[PBE] ordered NbAs₀.₅P₀.₅ in Cm, #8, uniaxial strain ∥ [100]: +1.6%, transverse dimensions constant: mean distance to the nearest neighbour = 2.574 Å, shortest distance from Nb to its first shell of neighbours = 2.544 Å, longest distance from Nb to its first shell of neighbours = 2.663 Å
[HSE06@PBE] orthorhombic bismuth trifluoride, (001) plane strained biaxially by -4.5%, remaining dimensions unchanged: calculated band gap = 5.97 eV
[LDA] BiGe₂SbTe₅ in R3m, #160, biaxially strained by -0.8% in the (0001) plane: energy relative to the unstrained cell = 1.045 meV/atom, mean in-plane stress, positive in tension = -0.715 GPa
[revTPSS] ordered Hf₀.₂₅Ti₀.₇₅N in Cmmm, #65, biaxially strained by +2% in the (001) plane: density of states within about 0.2 eV of the Fermi level = 0.435 states/eV per atom
[MACE-MPA-0 (machine-learned potential)] Al₂MgO₆Sn in R32, #155: lowest optical phonon at the zone centre (negative if imaginary) = -223.2 cm⁻¹
[PBE+U] Ba₅Mn₂O₁₀Sb in I4/mmm, #139: energy of formation = -2.51 eV per atom
[r2SCAN] Fe₂O₁₈P₆Rb in P1̄, #2: net moment = 0.02 μB per atom
[PBEsol] PSbScTa in P6̄m2, #187, P6̄m2 chemical order, 5% hetero-pairs: density of states within about 0.4 eV of the Fermi level = 0.449 states/eV per atom, energy relative to the P-6m2 order with 30% unlike pairs = 13.53 meV/atom
[MACE-MPA-0 (machine-learned potential)] zinc-blende GaN in F-43m, +1% uniaxial strain along [111] (remark: without LO-TO splitting): top optical phonon = 495 cm⁻¹ [measured: unstrained GaN (F-43m): highest zone-centre phonon 552 cm⁻¹]
[PBE] ordered PdNiSe₀.₅S₀.₅Te in P3m1, #156: lattice constant a = 3.903 Å, lattice constant c = 11.08 Å, density = 7.913 g/cm³, mean distance to the nearest neighbour = 2.578 Å
[LDA] Cd3Zn5O8 in Amm2: density = 6.412 g/cm³, mean distance to the nearest neighbour = 1.999 Å, lattice constant a = 3.289 Å, lattice constant b = 13.27 Å, lattice constant c = 9.397 Å, mean distance from the Cd site to its 4 nearest neighbours = 2.160 Å
[revTPSS] BrNi₂P in P3m1, #156: net moment = 0.19 μB per atom